Benchmark for ScAgP2Se6 (P-31c)

Lattice constant a
- experiment: 6.463 Å (298 K, powder X-ray diffraction)
- calculated, HSE06+D3: 6.474 Å
- calculated, r2SCAN+D3(BJ): 6.459 Å

Lattice constant c
- experiment: 13.349 Å (298 K, powder X-ray diffraction)
- calculated, r2SCAN+D3(BJ): 13.37 Å
- calculated, HSE06+D3: 13.72 Å